## α-FeSO4 in Cmcm, +2.4% uniaxial strain along [100]
MACE-MPA-0 (machine-learned potential) results
volume: 12.3 Å³/atom
experiment: unstrained FeSO4 (Pnma): volume 11.81 Å³/atom (293 K, diffraction)

## indium gallium nitride (InGaN2) in No. 156, biaxially strained by -1% in the (0001) plane
GW (G0W0@PBE) results
calculated smallest direct gap: 0.537 eV
experiment: In0.5Ga0.5N (alloy, wurtzite, P63mc): band gap 1.75 eV (film, 295 K, optical absorption)